Computed values

In the lab, GaN (wurtzite, P63mc) shows a band gap of 3.42 eV. Calculations on B1 GaN with HSE06@PBE yield a calculated band gap of 1.7 eV.
Calculations on the (001) face of CrB (Cmcm, orthorhombic) (film 7.2 angstroms in thickness) with PBEsol (remark: doubtful) yield a mean distance to the nearest neighbour of 1.929 Å, a distance between the film's outermost nuclei of 5.800 Å and a shortest distance between two atoms of 1.746 Å.
With PET-OMat-S (machine-learned potential), we obtain for Zr3MoC4 (C2/m, monoclinic) an energy of formation of -0.7 eV/atom.
Calculations on Hg2PBr (R3m, rhombohedral) with LDA yield a volume of 28 Å³/atom.
Calculations on ordered Hf0.5Zr0.5SiO4 (Pm, monoclinic) with HSE06@PBE yield a calculated band gap of 6.3 eV.
Calculations on a sheet of α-PtO2 (P-3m1) (1 layer) with PBEsol yield a mean electron mass of 1.38 m_e.
Calculations on a (110)-oriented film of MgAg2La (ca. 10 Å thick, in the ordered crystal's own setting, outermost La sites occupied by Pb) with r²SCAN yield a calculated band gap of 0.0 eV.
Calculations on ZrSiC2 (R3m, rhombohedral) with PBEsol (remark: without LO-TO splitting) yield a top optical phonon of 761 cm-1.
Experimentally, SnSe (Pnma) has a band gap of 0.9 eV (orthorhombic GeS type). With PBE, we obtain for alpha-SnSe (Pnma) a calculated band gap of 0.6 eV.
With PBEsol, we obtain for the (100) face of RbHg2 (Imma, orthorhombic) (film 8.0 angstroms in thickness) a surface energy of 0.3 J/m2.
With r²SCAN, we obtain for a Ti_{Sc} center in ScInAlN3 (P-3m1, trigonal) (on 1 of 8 sublattice sites) a lattice constant a of 3.115 Å, a lattice constant c of 15.27 Å, a mean distance from the doped site to its 6 nearest neighbours of 2.175 Å and a change in volume per atom of -0.625 %.
With HSE06@PBE, we obtain for SrBr2 (Pnma, orthorhombic) a calculated widest gap near the Fermi level of 5.508 eV and a calculated gap between filled and empty levels of 5.508 eV.
When Si3N4 (amorphous) is measured, the band gap is 5.0 eV (approximate value). With PBE0@PBE, we obtain for β-Si3N4 a calculated widest gap near the Fermi level of 6.433 eV and a calculated gap between filled and empty levels of 6.433 eV.
With LAK, we obtain for ordered Ta0.25Nb0.75C (Pm-3m, cubic) a density of states within about 0.4 eV of the Fermi level of 0.337 states/eV per atom and an energy of mixing from TaC and NbC in the Fm-3m structure of -2.753 meV/atom.
Measurements on K (Im-3m) find a work function of 2.2 eV (value at 0 K). With PBEsol, we obtain for the (001) face of K (Im-3m, cubic) (film 5.2 angstroms in thickness) a work function of 2.2 eV.
With PBEsol, we obtain for a neutral Li vacancy (4-fold site) in NaLi3H8N4 (I-4) (32-atom cell) a mean outward shift of the defect site's first shell of neighbours of 0.116 Å and a largest shift of a host atom of 0.438 Å.
Calculations on MgAlB4 (Immm, orthorhombic) with r2SCAN+D3(BJ) yield a density of states within about 0.2 eV of the Fermi level of 0.120 states/eV per atom.
With PBE+D3(BJ), we obtain for Ga3Al3AsP2Sb3 (P31m, trigonal) a Vickers hardness (empirical estimate) of 5.555 GPa, a longitudinal speed of sound in a polycrystal of 5.063 km/s, a transverse speed of sound in a polycrystal of 2.889 km/s and an elastic Debye temperature of 327.5 K.
With MACE-MPA-0 (machine-learned potential), we obtain for ordered Sn0.25Ge0.5Si0.25O2 (Pm, monoclinic) a bulk modulus of 212 GPa.
With PET-MAD-S 1.6 (machine-learned potential), we obtain for the (11-20) face of ordered Sn0.5Ge0.5Se0.5Te0.5 (R3m, rhombohedral) (film 8.3 angstroms in thickness) a surface energy of 0.3 J/m2.
Calculations on Na2Zn2S3 (P21/c) with PBEsol yield an energy of formation of -0.9 eV/atom.
With HSE06@PBE, we obtain for the (010) surface of Ta2O5 (Pmmn) (13.1 Å film) an ionization energy of 6.8 eV.
With PBE+D4, we obtain for ordered Mg0.75Cd0.25O (Pm-3m, cubic) (remark: doubtful: it includes the strain energy of another functional's geometry) an energy of mixing from MgO and CdO in the Fm-3m structure of 126.3 meV/atom.
Calculations on ordered Ge0.5Si2.5PN3 (Pm, monoclinic) with PBE (remark: doubtful: the cell and its end members may not have kept one structure) yield an energy of mixing from GeSi5N8 and GeSi5P8 in the Pm structure of 157.9 meV/atom.